Calculated properties

pyrite-type SiN2 | optB86b-vdW (remark: doubtful) | hole mass (harmonic mean over directions) 0.722 m_e
tetragonal AuIn2AsS2 [I-4m2] | B3LYP | calculated smallest direct gap 0.256 eV
rhombohedral double perovskite Ba2BiTaO6, at a pressure of 2 GPa | DD-RSH-CAM | calculated band gap 4.14 eV [experiment: Ba2BiTaO6 (R-3): band gap = 3.2 eV (film, 40 nm, optical absorption)]
TaMo2B2 [P4/mbm] | MVS | density of states within about 0.2 eV of the Fermi level 0.467 states/eV per atom
Au8Ag3 [C2/m], +3% biaxial strain in the (001) plane, other dimensions held | HSE06 hybrid DFT | calculated band gap 0.00 eV
tetragonal La2Y2In2O [I4/mmm] | optB86b-vdW | volume 26.8 Å³/atom
CrNbF6 [P4/mmm], spins ferromagnetic | LAK | magnetic moment 0.19 μB/atom
monoclinic NaAl2S3I [Cm], same cell size and shape as AgAl2S3I | HSE06 hybrid DFT | mean distance to the nearest neighbour 2.327 Å | mean distance from the Na site to its 4 nearest neighbours 2.710 Å
trigonal MgCd3Zn2S6 [P3m1], same cell size and shape as MgCd3Zn2Se6 | DFT (PBEsol) | electron effective mass 0.13 m_e
half-Heusler TiNiPb | DFT-LDA | volume 17.3 Å³/atom
tetragonal ScCr4C4 [I4/m], under uniaxial strain of -0.5% in the [110] direction | DFT (PBEsol) | volume 9.9 Å³/atom
mu-W6Fe7 | HSE06 hybrid DFT | calculated band gap 0.00 eV
rhombohedral La2Co2Si [R-3m] | MACE-MPA-0 (machine-learned potential) | volume 22.8 Å³/atom
orthorhombic Li2HgGeS2Se2 [Fmm2], under biaxial strain of +2% in the (001) plane, other dimensions fixed | DSH | calculated band gap 2.48 eV
cubic Rh3Ga [Fm-3m] | OFR2 | density of states within about 0.2 eV of the Fermi level 1.260 states/eV per atom | mean Fermi velocity 1.689 10⁵ m/s | spin polarisation near the Fermi level -32.81 % | largest spin moment on one atom 0.580 μB
monoclinic Ti12FeCo3 [C2/m] | EAM (force field) | volume 16.0 Å³/atom
orthorhombic C10H6N4O4 [Fmmm], at a pressure of 0.5 GPa | PET-MAD-S 1.6+D3(BJ) (machine-learned potential) | lowest optical phonon at the zone centre (negative if imaginary) 91.83 cm⁻¹
orthorhombic TaMoIr2Co4 [Cmmm], under uniaxial strain of +1.5% in the [001] direction | DFT (PBEsol) | magnetic moment 0.11 μB/atom
C15 HfW2 [Fd-3m] | HSE06 hybrid DFT | density of states within about 0.2 eV of the Fermi level 0.270 states/eV per atom
monoclinic C4H7BrINTe2 [Cc] | r2SCAN+SOC (remark: doubtful) | electron effective mass 3.65 m_e
cubic BaSrMnVO6 [F-43m] | DFT (PBEsol) | volume 11.3 Å³/atom
orthorhombic ZrPd6Ga [Cmmm], P4/mmm ordered phase | r2SCAN meta-GGA | volume 15.3 Å³/atom
rhombohedral RbSbTe2 [R3m] | PBE0 | volume 37.2 Å³/atom
fluorite-type LaH2 [Fm-3m] | MACE-MPA-0 (machine-learned potential) | longitudinal speed of sound in a polycrystal 4.888 km/s | transverse speed of sound in a polycrystal 2.733 km/s | elastic Debye temperature 369.1 K [experiment: Debye temperature = 243 K]